Calculated properties

Cs2K2OI2 (No. 139); r2SCAN+D3(BJ); volume: 39.2 Å³/atom
ordered Cs0.5Na0.5S (No. 44); DFT-LDA; volume: 33.1 Å³/atom
CdSn (No. 221); GGA-PBEsol; volume: 24.4 Å³/atom
AgAuSn (No. 166); PET-OMAD-S (machine-learned potential); volume: 21.0 Å³/atom
WCu3 (No. 194); vdW-DF3-opt2; volume: 12.6 Å³/atom
BaAu2PbTe4 (No. 23); r2SCAN+SOC; volume: 35.8 Å³/atom
KIF6 (No. 148); GGA-PBEsol; volume: 16.5 Å³/atom
PbGe2Te3 (Cm), +2% biaxial strain in the (001) plane; SevenNet-0 (machine-learned potential); volume: 31.0 Å³/atom
L10 CoPt (P4/mmm), -1.2% uniaxial strain along [110]; MACE-MPA-0 (machine-learned potential); volume: 13.5 Å³/atom; vs measured: unstrained CoPt (P4/mmm): volume 13.34 Å³/atom (diffraction)
ScTiP (No. 129); TPSS; volume: 16.5 Å³/atom
Mg2Si (No. 225), +2% biaxial strain in the (110) plane; GGA-PBEsol; volume: 21.7 Å³/atom; vs measured: unstrained Mg2Si (Fm-3m): volume 21.34 Å³/atom (diffraction)
MoSeTe (No. 160); vdW-DF-cx; volume: 22.2 Å³/atom
MgNi2Ga (No. 194); r2SCAN+rVV10; volume: 13.6 Å³/atom
MoPt2Co (No. 123); HSE12s; volume: 14.6 Å³/atom
Y3FeSb (Pm-3m); r2SCAN meta-GGA; volume: 26.2 Å³/atom
1T-HfSe2, -0.8% uniaxial strain along [11-20]; PET-OMAD-S+D3(BJ) (machine-learned potential); volume: 22.4 Å³/atom
hexagonal La2O3; r2SCAN meta-GGA; volume: 16.4 Å³/atom; vs measured: La2O3 (Ia-3): volume 18.62 Å³/atom (diffraction)
BaZrN2O8 (No. 164); GGA-PBEsol; volume: 13.3 Å³/atom
GePTe3 (No. 148), +3% biaxial strain in the (0001) plane; r2SCAN+D3(BJ) (remark: doubtful: it relaxed to a cell whose proportions differ from the given one's by over 8%); volume: 33.4 Å³/atom
Zr2Mo (No. 69); GGA-PBEsol; volume: 19.4 Å³/atom
SrAg2PbCl6 (No. 148), -0.75% uniaxial strain along [1-100]; GGA-PBEsol; volume: 28.2 Å³/atom
AlW2Ti (No. 44); HSE06 hybrid DFT; volume: 15.8 Å³/atom
NaBa2AgBr6 (No. 146); GGA-PBEsol; volume: 33.5 Å³/atom
NaIBr6 (R-3); HSE06 hybrid DFT; volume: 34.8 Å³/atom
WMn2Pt (No. 123); PET-OMat-S (machine-learned potential); volume: 13.7 Å³/atom
Hg4SnS4Te (R3m); HSE06 hybrid DFT; volume: 22.8 Å³/atom
SiC2O4 (No. 15); rVV10; volume: 13.1 Å³/atom
MgCdZnO3 (No. 156); r2SCAN-L; volume: 13.3 Å³/atom
ordered Ga0.25Al0.75As0.75Sb0.25 (No. 156), -1.2% biaxial strain in the (0001) plane; GFN1-xTB (tight binding); volume: 22.8 Å³/atom
CuPt3Cd8 (No. 221); GGA-PBEsol; volume: 20.7 Å³/atom
Pb4CdSe5 (No. 87); GGA-PBEsol; volume: 27.2 Å³/atom
SrPtBi2 (Cmmm); HSE06 hybrid DFT; volume: 29.6 Å³/atom